cooperite (PtS) / HSE06 / calculated band gap 1.7 eV [expt.: band gap 1.4 eV (powder, diffuse reflectance)]
BeZnS2 in P3m1, +1.5% biaxial strain in the (0001) plane / GW (G₀W₀@PBE) / calculated band gap 4.5 eV